PET-OMat-S+D3(BJ) (machine-learned potential) run on Ba2AgP (R-3m) finished: shear modulus (Hill average) = 12.03 GPa, Young's modulus (Hill average) = 30.76 GPa, elastic constant C11 = 47.14 GPa, elastic constant C12 = 15.84 GPa, elastic constant C13 = 17.02 GPa, elastic constant C33 = 24.78 GPa
PET-OMAD-S (machine-learned potential) run on ScTi2Al4 (I4/mmm) finished: shear modulus (Hill average) = 56.10 GPa, Young's modulus (Hill average) = 139.3 GPa, elastic constant C11 = 164.9 GPa, elastic constant C12 = 68.53 GPa, elastic constant C13 = 61.69 GPa, elastic constant C33 = 112.5 GPa
PET-OMat-S (machine-learned potential) run on Mg3AgCu2 (P-3m1) finished: shear modulus (Hill average) = 31.74 GPa, Young's modulus (Hill average) = 82.00 GPa, elastic constant C11 = 123.0 GPa, elastic constant C12 = 43.41 GPa, elastic constant C13 = 30.18 GPa, elastic constant C33 = 136.8 GPa
PBEsol run on ordered SrBr0.25Cl1.75 (Pm) finished: shear modulus (Hill average) = 10.50 GPa, Young's modulus (Hill average) = 27.14 GPa, highest zone-centre vibration of the computed cell = 210.6 cm⁻¹, energy of mixing from SrBr2 and SrCl2 in the Pnma structure = 4.645 meV/atom, Poisson's ratio (Hill average) = 0.292, longitudinal speed of sound in a polycrystal = 3.381 km/s
MACE-MPA-0 (machine-learned potential) run on Ga7P2Bi4Sb (R3m) finished: shear modulus (Hill average) = 18.00 GPa, Young's modulus (Hill average) = 48.09 GPa, elastic constant C11 = 73.36 GPa, elastic constant C12 = 35.94 GPa, elastic constant C13 = 33.27 GPa, elastic constant C33 = 88.58 GPa
PBEsol run on ScNbO4 (F-43m) finished: shear modulus (Hill average) = 11.93 GPa, Young's modulus (Hill average) = 34.03 GPa, elastic constant C11 = 87.55 GPa, elastic constant C12 = 71.56 GPa, elastic constant C44 = 15.60 GPa
PET-OMAD-S (machine-learned potential) run on zinc-blende CdTe (F-43m), at 1 GPa finished: shear modulus (Hill average) = 12.87 GPa, Young's modulus (Hill average) = 35.13 GPa, elastic constant C11 = 53.29 GPa, elastic constant C12 = 38.32 GPa, elastic constant C44 = 18.50 GPa, Poisson's ratio (Hill average) = 0.365 [experiment: CdTe (F-43m) at ambient pressure: shear modulus = 14.2 GPa; CdTe (cubic, F-43m) at ambient pressure: C11 = 53.5 GPa; CdTe (zincblende, F-43m) at ambient pressure: Young's modulus = 37 GPa, C12 = 38.4 GPa (77 K), C44 = 19.6 GPa (77 K), Poisson's ratio = 0.41]
PET-OMAD-S (machine-learned potential) run on HgAl2Te4 (I-4) finished: shear modulus (Hill average) = 17.55 GPa, Young's modulus (Hill average) = 43.73 GPa, elastic constant C11 = 41.89 GPa, elastic constant C12 = 17.43 GPa, elastic constant C13 = 23.66 GPa, elastic constant C33 = 47.22 GPa
PET-OMat-S (machine-learned potential) run on V2Pt3 (I4/mmm) finished: shear modulus (Hill average) = 105.3 GPa, Young's modulus (Hill average) = 272.7 GPa, elastic constant C11 = 443.7 GPa, elastic constant C12 = 77.99 GPa, elastic constant C13 = 148.6 GPa, elastic constant C33 = 356.8 GPa
SevenNet-l3i5 (machine-learned potential) run on YCuSnS3 (P2_1/m) finished: shear modulus (Hill average) = 17.84 GPa, Young's modulus (Hill average) = 46.43 GPa, Poisson's ratio (Hill average) = 0.302, longitudinal speed of sound in a polycrystal = 3.689 km/s, transverse speed of sound in a polycrystal = 1.966 km/s, elastic Debye temperature = 233.2 K
MACE-MPA-0 (machine-learned potential) run on Cs2SrMnI6 (Fm-3m) finished: shear modulus (Hill average) = 8.72 GPa, Young's modulus (Hill average) = 22.65 GPa, elastic constant C11 = 33.30 GPa, elastic constant C12 = 11.46 GPa, elastic constant C44 = 7.50 GPa, highest zone-centre vibration of the computed cell = 135.4 cm⁻¹
SevenNet-l3i5 (machine-learned potential) run on IrPtNi2Si2 (P4mm) finished: shear modulus (Hill average) = 55.70 GPa, Young's modulus (Hill average) = 156.1 GPa, elastic constant C11 = 323.9 GPa, elastic constant C12 = 233.4 GPa, elastic constant C13 = 211.2 GPa, elastic constant C33 = 434.3 GPa
PET-MAD-S 1.6 (machine-learned potential) run on In6PBi4Sb (P3m1) finished: shear modulus (Hill average) = 18.22 GPa, Young's modulus (Hill average) = 47.24 GPa, elastic constant C11 = 64.33 GPa, elastic constant C12 = 28.84 GPa, elastic constant C13 = 21.93 GPa, elastic constant C33 = 74.55 GPa
PBEsol run on antiperovskite Sc3AlC (Pm-3m) finished: shear modulus (Hill average) = 87.80 GPa, Young's modulus (Hill average) = 206.6 GPa, elastic constant C11 = 234.4 GPa, elastic constant C12 = 42.46 GPa, elastic constant C44 = 82.75 GPa, Poisson's ratio (Hill average) = 0.176
r²SCAN run on InP (P4_2/mnm) finished: shear modulus (Hill average) = 23.72 GPa, Young's modulus (Hill average) = 63.21 GPa, elastic constant C11 = 80.01 GPa, elastic constant C12 = 55.18 GPa, elastic constant C13 = 44.00 GPa [experiment: InP (F-43m): shear modulus = 34.3 GPa (isotropic average of measured elastic constants); InP (zincblende, F-43m): Young's modulus = 93.8 GPa (isotropic polycrystal average)]
MACE-MPA-0 (machine-learned potential) run on Sc4Si3GeO14 (Pm) finished: shear modulus (Hill average) = 61.94 GPa, Young's modulus (Hill average) = 156.6 GPa, Poisson's ratio (Hill average) = 0.264, longitudinal speed of sound in a polycrystal = 7.367 km/s, transverse speed of sound in a polycrystal = 4.171 km/s, elastic Debye temperature = 605.1 K
PET-OMAD-S (machine-learned potential) run on half-Heusler TaPtGa finished: shear modulus (Hill average) = 66.75 GPa, Young's modulus (Hill average) = 178.6 GPa, elastic constant C11 = 245.4 GPa, elastic constant C12 = 151.8 GPa, elastic constant C44 = 84.69 GPa, Poisson's ratio (Hill average) = 0.337
PET-OMat-S (machine-learned potential) run on Cr5FeIr2N2 (I4/mmm) finished: shear modulus (Hill average) = 128.0 GPa, Young's modulus (Hill average) = 315.6 GPa, highest zone-centre vibration of the computed cell = 682.6 cm⁻¹, Poisson's ratio (Hill average) = 0.233, longitudinal speed of sound in a polycrystal = 5.794 km/s, transverse speed of sound in a polycrystal = 3.419 km/s
PBEsol run on Ga5AlPBi5 (P3m1) finished: shear modulus (Hill average) = 20.54 GPa, Young's modulus (Hill average) = 53.50 GPa, elastic constant C11 = 71.65 GPa, elastic constant C12 = 34.67 GPa, elastic constant C13 = 25.12 GPa, elastic constant C33 = 93.23 GPa
SevenNet-l3i5 (machine-learned potential) run on LaNi2PN (Cmcm) finished: shear modulus (Hill average) = 54.62 GPa, Young's modulus (Hill average) = 146.3 GPa, highest zone-centre vibration of the computed cell = 508.1 cm⁻¹, Poisson's ratio (Hill average) = 0.340, longitudinal speed of sound in a polycrystal = 5.570 km/s, transverse speed of sound in a polycrystal = 2.745 km/s
PBEsol run on Mg2Hg2SeTe3 (P3m1) finished: shear modulus (Hill average) = 11.74 GPa, Young's modulus (Hill average) = 32.10 GPa, elastic constant C11 = 57.11 GPa, elastic constant C12 = 34.57 GPa, elastic constant C13 = 28.09 GPa, elastic constant C33 = 65.53 GPa
PBEsol run on In5AlP4As2 (P3m1) finished: shear modulus (Hill average) = 29.35 GPa, Young's modulus (Hill average) = 75.48 GPa, elastic constant C11 = 99.67 GPa, elastic constant C12 = 39.26 GPa, elastic constant C13 = 29.40 GPa, elastic constant C33 = 135.1 GPa
PBEsol run on SrHgF4 (P4/nmm), 2 + 2 superlattice finished: shear modulus (Hill average) = 10.30 GPa, Young's modulus (Hill average) = 29.70 GPa, Poisson's ratio (Hill average) = 0.443
PET-OMAD-S (machine-learned potential) run on TaZrWMo (F-43m) finished: shear modulus (Hill average) = 34.13 GPa, Young's modulus (Hill average) = 96.36 GPa, elastic constant C11 = 239.6 GPa, elastic constant C12 = 152.8 GPa, elastic constant C44 = 29.05 GPa, Poisson's ratio (Hill average) = 0.412